Q: What does HSE06 hybrid DFT give for the WPd12 (001) surface (Im-3) (3.7 Å film)?
A: The calculated bandgap energy is 0.00 eV.

Q: What does vdW-DF2 give for the (10-10) surface of La3Rh2CuIn3 (P-62m) (19.5 Å film)?
A: The DOS within ~0.2 eV of EF is 0.680 states/eV per atom.

Task: estimate the AM05 result for the SnHgS2 (10-10) surface (P-3m1) (12.6 Å film) (remark: doubtful: it includes the strain energy of another functional's geometry).
Answer: surface energy per unit area 0.24 J/m2

Q: What does DFT (PBEsol) give for Zn2In2O5 (R3m)?
A: The Debye temperature (elastic) is 383.0 K.

Q: What does r2SCAN meta-GGA give for a neutral tungsten-on-vanadium antisite (W_V) in V2WSi6 (C222) (36-atom cell)?
A: The mean outward NN displacement Δr around the defect is 0.035 angstrom and the max. displacement of host atoms is 0.046 angstrom.

Q: What does LDA+U give for platinum incorporated on the zinc sublattice (Pt_Zn) in chalcopyrite zinc silicon phosphide (I-42d) (25% Pt)?
A: The calculated largest energy gap near the Fermi level is 0.639 eV and the calculated energy gap between occupied and unoccupied states is 0.000 eV.
In the lab, ZnSiP2 (chalcopyrite, I-42d) shows a band gap of 2.1 eV (earlier experiments on single crystals).

Q: What does DFT (PBEsol) give for phosphorus incorporated on the antimony sublattice (P_Sb) in CsCl-type uranium antimonide (1 in 16)?
A: The DOS within ~0.4 eV of EF is 2.471 states/eV per atom, the spin polarisation near the Fermi level is 76.71 %, the total spin moment per cell is 44.6 μ_B and the max. atomic spin moment ms is 2.329 μ_B.

Task: estimate the rVV10 result for an atomically thin sheet of As2Se3 (arsenic(III) selenide) (P-3m1) (2 layers).
Answer: electron affinity (EA) 4.98 eV

Task: estimate the r2SCAN meta-GGA result for the MgPdGa (10-10) surface (P-62m) (8.5 Å film).
Answer: mean nearest-neighbor separation 2.605 angstrom, vertical distance between the film's topmost and bottommost nuclei 6.546 angstrom and shortest interatomic distance d_min 2.530 angstrom

Task: estimate the r2SCAN+SOC result for Mg3Pb12Te2S10Se3 (Cm) (middle pair) (remark: doubtful: it includes the strain energy of another functional's geometry).
Answer: binding energy Eb of the defect pair (negative for attraction) -0.064 eV

Q: What does BEEF-vdW give for a neutral tantalum-on-iridium antisite (Ta_Ir) in Ta4IrC2 (Cmcm) (42-atom cell)?
A: The DOS within ~0.4 eV of EF is 0.463 states/eV per atom.

Q: What does HSE06 hybrid DFT give for KHO (P21/c) (remark: doubtful: the cells may differ in a second way, such as a distortion that only some of them made, so their differences needn't come from the stated change)?
A: The cell parameter a is 5.858 angstrom and the c-axis lattice parameter is 7.965 angstrom.
In the lab, KHO (P21/c) shows a = 5.947 Å (77 K, neutron powder diffraction, on the paper's own axes).

Q: What does HSE06 hybrid DFT give for copper incorporated on the zinc sublattice (Cu_Zn) (site 3 of 3) in MgZn3O4 (Cc) (1 in 12) (remark: doubtful)?
A: The calculated largest energy gap near the Fermi level is 2.912 eV.
Experiment gives MgZn3O4 (alloy, P63mc) a band gap of 3.83 eV (film, optical absorption).

Q: What does r2SCAN+D3(BJ) give for a neutral missing selenium atom (v_Se) in Nb2Pt3S8Se2 (P-3m1) (45-atom cell, from the pure elements) (remark: doubtful)?
A: The formation energy E_f is 1.45 eV.

Task: estimate the r2SCAN meta-GGA result for a neutral nickel-on-selenium antisite (Ni_Se) in a sheet of Ni5SiSe2 (32-atom cell, from the pure elements) (remark: doubtful: the cells may be in different spin or electronic states, so their differences needn't come from the stated change).
Answer: formation energy E_f 3.07 eV

Task: estimate the SCAN+rVV10 result for SrMnP (P4/nmm).
Answer: DOS within ~0.4 eV of EF 0.495 states/eV per atom, spin polarisation near the Fermi level -27.79 % and max. atomic spin moment ms 1.985 μ_B